r2SCAN predicts that the (51-1) face of monoclinic Fe8Ni in #12 has a surface energy of 2.66 J/m2.
LDA predicts that V8C7 in P4332 has a shear modulus of 205 GPa and a Young's modulus of 496 GPa.
r2SCAN predicts that the (100) surface of EuMn2O5 in Pbam has a work function of 4.55 eV.
r2SCAN predicts that rhombohedral Fe3NiSi in #160 has an energy of formation of -0.20 eV/atom.
r2SCAN gives a neutral O vacancy in NaAg3O2 in Ibam (O-rich) a defect formation energy of 2.07 eV.
r2SCAN gives orthorhombic Zr3PtC in #63 a bulk modulus of 164 GPa.
an optimally tuned hybrid with spin-orbit coupling predicts that monoclinic YTa3O9 in #11 has a theoretical band gap of 5.34 eV.
r2SCAN+rVV10 gives Si at an interstitial site (Si(i)) in trigonal Cd5TeSe4 in #156 (remark: may include the filling of a band, with the framework broken) a binding energy of one added Si atom of -2.86 eV.
r2SCAN+rVV10 predicts that tetragonal CaB2C2 in #140 has a volume of 10.5 Å³/atom.
r2SCAN+U, scaled to measurement predicts that post-perovskite calcium stannate has an energy of Mn²⁺'s emission from r2SCAN+U of 1.92 eV.
r2SCAN gives tetragonal Fe2Ga3 in #139 a net moment of 0.00 μB/atom.
the study of a defect (r2SCAN, along one configuration coordinate) gives a Li-for-Zn substitution (LiZn) in rhombohedral indium gallium zinc oxide in #160 a defect's Huang-Rhys factor of 16.8 and a room-temperature width of the acceptor's emission band of 0.561 eV.
r2SCAN+rVV10 predicts that cubic Zr2Pd in #227 has a volume of 20.3 Å³/atom. When Zr2Pd (I4/mmm) is measured, the volume is 19.87 Å³/atom (diffraction).
r2SCAN gives the (10-10) face of C14 zirconium dialuminide in #194 (remark: on (10−10), next to Zr) a barrier to splitting adsorbed H2 in r2SCAN of 0.35 eV and a transition-state energy for splitting H2 in r2SCAN of -0.03 eV.
r2SCAN gives tetragonal Pd5BiSe in #123 a density of 11.14 g/cm³, an energy above competing phases of 47 meV/atom, a cohesive energy of 3.83 eV/atom and a states at Fermi level of 0.58 per eV per atom.
r2SCAN gives the (311) face of cubic CuIn5Se4S4 in #216 a surface energy of 0.41 J/m2.
RPA, on RPBE's structures gives the (001) surface of CaRhO3 in Cmcm (sites: 1) an adsorption energy of H in the RPA of -1.62 eV, an adsorption energy of CH3 in the RPA of -0.75 eV and an adsorption energy of H less that of CH3 in the RPA of -0.87 eV.
GW (G₀W₀@r2SCAN) gives Zn4Te3Se in P-43m (start: r²SCAN) a theoretical band gap of 2.38 eV.
r2SCAN+rVV10 gives PtNb8Se20 in C2/m a density of 6.38 g/cm³, an energy above competing phases of -1 meV/atom, a cohesive energy of 4.84 eV/atom and a states at Fermi level of 0.24 per eV per atom.
r2SCAN gives the (101) face of monoclinic Ba4Ag3In in #6 a surface energy of 0.43 J/m2.
r2SCAN predicts that monoclinic ScTi2O5 in #15 has a shear modulus of 88 GPa and a Young's modulus of 230 GPa.
r2SCAN gives beta-Ti6Sn5 a volume of 19.3 Å³/atom. When Ti6Sn5 (P63/mmc) is measured, the volume is 19.16 Å³/atom (diffraction).
DD-r2SCANH with spin-orbit coupling gives wolframite-type ScNbO4 in P2/c an excess of the least direct gap over the band gap by DD-r2SCANH of 0.04 eV.
r2SCAN gives cubic ZrFe4Al in #216 a largest atomic moment of 2.30 μB, a magnetisation of 1.07 T, a size of the spin polarisation at Fermi level of 22 % and a lead of parallel spins over the best other order of 72 meV per magnetic atom.
r2SCAN+rVV10 gives the (010) face of anhydrite (calcium sulfate) a surface energy of 0.58 J/m2.
r2SCAN gives tetragonal PbZrO4 in #88 (remark: no self-trapped carrier was found) an electron self-trapping energy of 0.00 eV and a self-trapping energy of an electron on a metal or metalloid of 0.00 eV.
r2SCAN gives Mg7Ga in Pmmn a bulk modulus of 43 GPa.
r2SCAN gives orthorhombic Mg7SiN6 in #72 a net moment of 0.00 μB/atom.
r2SCAN gives Ga at an interstitial site (Ga(i)) in rhombohedral HfTiN2 in #166 (remark: with one N atom pushed out of its site) a volume that one added Ga atom takes up of 26.6 Å³.
r2SCAN predicts that Cu2CdSiSe4 in I-42m (no spin) has an energy of formation of -0.47 eV/atom.
BEEF-vdW gives interstitial H in TiPt6Ga in P4/mmm a binding energy of one added H atom of -0.79 eV, a volume that one added H atom takes up of 3.8 Å³ and a change of the cell's net moment with one H atom added of 0.00 μB.
r2SCAN gives rhombohedral TlNi3Se3 in #148 a net moment of 0.00 μB/atom.